Simulation summary

Experimentally, FeNbO4 (alloy, Pbcn) has a band gap of 2.08 eV (photoelectrochemical spectral response). When tetragonal FeNbO$_{4}$ (space group I4$_{1}$md, #109) is calculated with HSE06, the calculated least direct gap is 3.52 eV, the density is 5.33 g/cm³ and the energy above competing phases is 52 meV/atom.
We ran r²SCANh on triclinic TiB$_{4}$O$_{2}$N$_{4}$ (space group P$\bar{1}$, #2) and found that its calculated least direct gap is 1.83 eV, its density is 2.61 g/cm³ and its energy above competing phases is 39 meV/atom.
We ran r²SCAN+U+rVV10 on tetragonal GeTaMoO$_{6}$ (space group P4$_{2}$nm, #102) and found that its calculated least direct gap is 1.94 eV and its calculated band gap with spin-orbit coupling is 1.91 eV.
As measured, SrHPO4 (phase not stated) has a density of 3.544 g/cm³ (288 K). We ran HSE06 on orthorhombic SrHPO$_{4}$ (space group P2$_{1}$2$_{1}$2$_{1}$, #19) and found that its calculated least direct gap is 7.10 eV, its density is 3.43 g/cm³ and its energy above competing phases is 27 meV/atom.
When MgZnBe2O4 (space group Pc) is calculated with HSE06, the calculated least direct gap is 5.62 eV.
We ran HSE06 on tetragonal ZnGa$_{2}$P$_{4}$H$_{4}$ (space group I$\bar{4}$, #82) and found that its calculated least direct gap is 3.20 eV and its density is 3.03 g/cm³.
As measured, TiO2 (anatase, I41/amd) has a smallest direct gap of 3.5 eV. As measured, TiO2 (rutile, P42/mnm) has a density of 4.26 g/cm³ (specific gravity). When TiO2 (space group C2/m) is calculated with HSE06, the calculated least direct gap is 3.93 eV, the density is 4.06 g/cm³ and the energy above competing phases is 57 meV/atom.
We ran HSE06 on monoclinic (CH$_{4}$)$_{12}$(CSe$_{2}$) (space group C2, #5) and found that its calculated least direct gap is 4.15 eV.